Calculated properties

formula & symmetry & case & theory & volume [Å³ per atom] & observed \\
\hline
BeGeN2 & I-42d & - & DFT (LDA) & 9.1 & - \\
GdSF & P4/nmm & - & SevenNet-l3i5+D3(BJ) (machine-learned potential) & 16.6 & volume = 16.75 Å³/atom (diffraction) \\
In$_3$SeS & P2/m & - & r2SCAN+SOC & 26.0 & - \\
Al$_2$PSbO$_8$ & Cmmm & - & DFT-PBEsol & 9.1 & - \\
TiHfSe$_4$ & P2/m & +1% biaxial strain parallel to (100) & optB88-vdW & 24.5 & - \\
Al$_5$W$_3$ & Pmmm & - & DFT (r2SCAN) & 15.0 & - \\
MnZnF$_6$ & R-3 & - & MACE-MPA-0 (machine-learned potential) & 13.1 & - \\
ScLaO$_2$ & R-3m & - & DFT (r2SCAN) & 19.6 & - \\